Volume: theory against experiment

### RbGdO2 (R-3m)
| source | value | notes |
|---|---|---|
| r2SCAN | 17.71 Å³/atom | calculated |
| PBE | 18.12 Å³/atom | calculated |
| PBEsol | 17.29 Å³/atom | calculated |
| expt. | 17.79 Å³/atom | diffraction |

### cubic perovskite KVF3
| source | value | notes |
|---|---|---|
| PBE | 14.51 Å³/atom | calculated |
| PBE0 | 14.23 Å³/atom | calculated |
| r2SCAN | 14.04 Å³/atom | calculated |
| expt. | 14.10 Å³/atom | diffraction |

### C16H16N6O8 (C2)
| source | value | notes |
|---|---|---|
| r2SCAN+rVV10 | 9.38 Å³/atom | calculated |
| expt. | 10.09 Å³/atom | 295 K, diffraction |

### CdHPO3 (R-3)
| source | value | notes |
|---|---|---|
| r2SCAN | 12.4 Å³/atom | calculated |
| expt. | 12.26 Å³/atom | 293 K, diffraction |

### C12H8Hg2I4N6 (P-1)
| source | value | notes |
|---|---|---|
| r2SCAN+rVV10 | 15.31 Å³/atom | calculated |
| expt. | 16.13 Å³/atom | 298 K, diffraction |

### C5H2F4N2 (P21/c)
| source | value | notes |
|---|---|---|
| r2SCAN+rVV10 | 10.49 Å³/atom | calculated |
| expt. | 11.61 Å³/atom | 296 K, diffraction |

### Hf2CuGe4 (Cmcm)
| source | value | notes |
|---|---|---|
| LDA | 16.02 Å³/atom | calculated |
| PBEsol | 16.47 Å³/atom | calculated |
| r2SCAN | 16.82 Å³/atom | calculated |
| expt. | 16.57 Å³/atom | diffraction |

### ZrGeO4 (I41/a)
| source | value | notes |
|---|---|---|
| LDA | 10.13 Å³/atom | calculated |
| HSE06 | 10.39 Å³/atom | calculated |
| PBE0 | 10.39 Å³/atom | calculated |
| expt. | 10.41 Å³/atom | diffraction |

### TeO2 (P42/mnm)
| source | value | notes |
|---|---|---|
| PBEsol | 14.39 Å³/atom | calculated |
| PBE | 14.81 Å³/atom | calculated |
| HSE06 | 14.29 Å³/atom | calculated |
| expt. | 14.50 Å³/atom | diffraction |

### Lu2Ge2O7 (P41212)
| source | value | notes |
|---|---|---|
| HSE06 | 12.66 Å³/atom | calculated |
| B3LYP | 12.97 Å³/atom | calculated |
| r2SCAN | 12.58 Å³/atom | calculated |
| expt. | 12.57 Å³/atom | diffraction |

### MgCuAs (Pnma)
| source | value | notes |
|---|---|---|
| PBEsol | 16.1 Å³/atom | calculated |
| r2SCAN | 16.28 Å³/atom | calculated |
| r2SCAN+rVV10 | 16.12 Å³/atom | calculated |
| expt. | 16.40 Å³/atom | diffraction |

### Na2Cu(SO4)2·6H2O (P21/c)
| source | value | notes |
|---|---|---|
| r2SCAN | 9.64 Å³/atom | calculated |
| r2SCAN+U | 9.63 Å³/atom | calculated |
| r2SCAN+U+rVV10 | 9.37 Å³/atom | calculated |
| expt. | 10.97 Å³/atom | 291 K, diffraction |

### BaNi2(PO4)2 (R-3)
| source | value | notes |
|---|---|---|
| PBE | 12.4 Å³/atom | calculated |
| PBEsol | 11.73 Å³/atom | calculated |
| r2SCAN | 11.91 Å³/atom | calculated |
| expt. | 11.91 Å³/atom | diffraction |

### BaCO3 (Pnma)
| source | value | notes |
|---|---|---|
| LDA | 14.33 Å³/atom | calculated |
| PBE | 17.28 Å³/atom | calculated |
| MACE-MPA-0+D3(BJ) (machine-learned potential) | 15.54 Å³/atom | calculated |
| expt. | 15.19 Å³/atom | diffraction |
| expt. | 15.23 Å³/atom | diffraction |
| expt. | 15.22 Å³/atom | diffraction |

### BaPr2MnS5 (I4/mcm)
| source | value | notes |
|---|---|---|
| r2SCAN | 24.31 Å³/atom | calculated |
| PBE | 24.09 Å³/atom | calculated |
| expt. | 23.84 Å³/atom | diffraction |

### C-type VP3O9 (Cc)
| source | value | notes |
|---|---|---|
| r2SCAN+U | 12.28 Å³/atom | calculated |
| expt. | 12.14 Å³/atom | diffraction |